First-principles data

orthorhombic GaLiO2 [Pna21] was studied in GGA-PBE, where its energy of formation equals -2.02 eV/atom.
Measurements on BaF2 (Fm-3m) find a formation enthalpy of -1207.1 kJ/mol, or -4.1703 eV/atom (298 K). Within rVV10, cubic BaF2 [Fm-3m] is found to have an energy of formation of -4.06 eV/atom.
Experimentally, In2Ba2Se5 (Pbca) has a volume of 30.57 Å³/atom (diffraction). Within SCAN, orthorhombic In2Ba2Se5 [Pbca] is found to have a volume of 31.4 Å³/atom.
As measured, LiBH4 (Pnma) has a formation enthalpy of -190.8 kJ/mol (298 K). Within GGA-PBE, o-LiBH4 is found to have an energy of formation of -0.34 eV/atom.
Experiment gives CsDyCdSe3 (Cmcm) a = 4.242, b = 15.827, c = 11.083 Å (153 K, diffraction, on the paper's own axes). CsDyCdSe3 [Cmcm] was studied in r²SCAN, where its lattice constant a equals 4.269 Å, its lattice constant b equals 16.134 Å and its lattice constant c equals 11.140 Å.
In the lab, LiCsSO4 (Pnma) shows a volume of 16.25 Å³/atom (diffraction). orthorhombic LiCsSO4 [Pnma] was studied in optB88-vdW, where its volume equals 16.1 Å³/atom.
In the lab, Sn7Ru3 (Im-3m) shows a volume of 20.46 Å³/atom (293 K, diffraction). cubic Sn7Ru3 [Im-3m] was studied in PBE0, where its volume equals 20.4 Å³/atom.
As measured, FeBiO3 (R3c) has a = 5.571, c = 13.868 Å (rhombohedrally distorted perovskite, single crystal, 300 K, hexagonal setting, single-crystal X-ray diffraction). rhombohedral FeBiO3 [R3c] was studied in LAK, where its lattice constant a equals 5.652 Å and its lattice constant c equals 14.162 Å.
In experiments on Sr2SnSe5 (P21212), a = 12.028, b = 16.541, c = 8.611 Å (293 K, diffraction, on the paper's own axes). Within GGA-PBEsol, Sr2SnSe5 [P21212] is found to have a lattice constant a of 12.041 Å and a lattice constant c of 8.531 Å.
In experiments on RbBr (Fm-3m), the bulk modulus is 13 GPa (rocksalt, 293 K). NaCl-type RbBr was studied in r2SCANh, where its bulk modulus equals 14 GPa.
Measurements on Ga3CuK2Se6 (C2/c) find a volume of 26.18 Å³/atom (293 K, diffraction). monoclinic Ga3CuK2Se6 [C2/c] was studied in GGA-PBE, where its volume equals 27.4 Å³/atom.
Experimentally, Be2B (Fm-3m) has a volume of 8.49 Å³/atom (diffraction). Within r2SCAN+D4, antifluorite Be2B [Fm-3m] is found to have a volume of 7.9 Å³/atom.
Measurements on Hg6Cs2S7 (P42nm) find a volume of 27.62 Å³/atom (215 K, diffraction). Within vdW-DF-cx, tetragonal Hg6Cs2S7 [P42nm] is found to have a volume of 27.2 Å³/atom.
Within PBE0, orthorhombic NiYSi3 [Cmmm] is found to have an energy of formation of -0.73 eV/atom.
In experiments on CdS (P63mc), the volume is 25.12 Å³/atom (diffraction). Within OFR2, wurtzite CdS [P63mc] is found to have a volume of 24.9 Å³/atom.
Experimentally, Ti3GeC2 (P63/mmc) has a bulk modulus of 197 GPa (powder, diamond-anvil X-ray diffraction). Within MS2, Ti3GeC2 [P63/mmc] is found to have a bulk modulus of 191 GPa.
hexagonal MnCsBr3 [P63/mmc] was studied in vdW-DF-cx (remark: in its own antiferromagnetic order), where its net moment equals 0.00 μB/atom.
Experiment gives CaCO3 (R-3c) a static permittivity of 8 (calcite). Within r²SCAN, calcite (CaCO3) is found to have a static permittivity of 8.5.
As measured, RbInS2 (C2/c) has a volume of 29.33 Å³/atom (diffraction). Within GGA-PBEsol, RbInS2 [C2/c] is found to have a volume of 29.3 Å³/atom.
As measured, Zn2BaAs2 (Pnma) has a = 10.01, b = 4.246, c = 10.91 Å (diffraction, on the paper's own axes). Within LAK, alpha-Zn2BaAs2 is found to have a lattice constant a of 10.246 Å, a lattice constant b of 4.303 Å and a lattice constant c of 11.044 Å.
Within r2SCAN+rVV10, CsGdCdSe3 [Cmcm] is found to have a spin moment of Gd of 6.99 μB.
When InAgO2 (R-3m) is measured, the band gap is 2.1 eV (3-layer polytype, powder, diffuse reflectance). Within an optimally tuned hybrid with spin-orbit coupling, delafossite InAgO2 (using the r²SCAN-relaxed structure) is found to have a calculated band gap of 2.50 eV.
Within PBE0, orthorhombic TaTlS3 [Pnma] is found to have an energy of formation of -0.91 eV/atom.
orthorhombic Mo2C was studied in optB88-vdW, where its volume equals 12.6 Å³/atom.
Within BLYP, C14 Cr2Ti [P63/mmc] is found to have an elastic constant C33 of 263 GPa, an elastic constant C44 of 42.3 GPa and an elastic constant C66 of 71.8 GPa.
Experiment gives VCeO4 (I41/amd) a = 7.399, c = 6.496 Å (zircon). Within BLYP, zircon-type VCeO4 is found to have a lattice constant a of 7.487 Å and a lattice constant c of 6.549 Å.
In experiments on YbPO4 (I41/amd), the volume is 11.52 Å³/atom (diffraction). zircon-type YbPO4 was studied in HSE, where its volume equals 11.7 Å³/atom.
Within r2SCAN+D4, Li2PbGeS4 [I-42m] is found to have a volume of 20.6 Å³/atom.
Within HSE, monoclinic SnTl2S3 [C2/m] is found to have an energy of formation of -0.44 eV/atom.
In experiments on W2BiSmO9 (Pnma), a = 32.38, b = 5.664, c = 3.996 Å (293 K, diffraction, on the paper's own axes). Within r2SCANh, orthorhombic W2BiSmO9 [Pnma] is found to have a lattice constant a of 32.357 Å, a lattice constant b of 5.655 Å and a lattice constant c of 4.002 Å.
Experiment gives KHF2 (I4/mcm) a volume of 13.68 Å³/atom (diffraction). alpha-KHF2 [I4/mcm] was studied in B3LYP, where its volume equals 14.0 Å³/atom.
Measurements on Mn2Nb (P63/mmc) find a formation enthalpy of -45.04 kJ/mol (C14 Laves, MgZn2-type, 298 K, drop isoperibolic calorimetry in Ni bath). Within vdW-DF2, C14 Mn2Nb is found to have an energy of formation of -0.16 eV/atom.